[DFT (LDA)] YSc₂Al₆ [P6/mmm]: density of electronic states g(E) within roughly 0.2 eV on either side of the Fermi level = 0.390 states/eV per atom
[DFT-PBEsol] YZn₃InO₆ [R3m]: volume per atom = 13 Å³/atom
[MACE-MPA-0 (machine-learned potential)] anticotunnite dilithium oxide: volume per atom = 8 Å³/atom; vs experimental value: Li2O (Fm-3m): volume 8.26 Å³/atom (diffraction)
[PET-OMAD-S (machine-learned potential)] Ru₄Al₃Ga [Im3̄m]: bulk modulus = 206 GPa
[rVV10] perfluoroethylene [P2₁/c], pressure: 3 GPa: volume per atom = 11 Å³/atom
[r²SCAN0] SrPbSe₂ [C2/m], same cell size and shape as SrSnSe₂: calculated minimum direct energy gap = 2.179 eV
[hybrid DFT (HSE06)] Mg2Zn3 [R-3m] (remark: without LO-TO splitting): ω_max(Γ) = 235 cm⁻¹
[DFT-PBEsol] VCo₃Zn₂ [P4/mmm]: volume per atom = 11 Å³/atom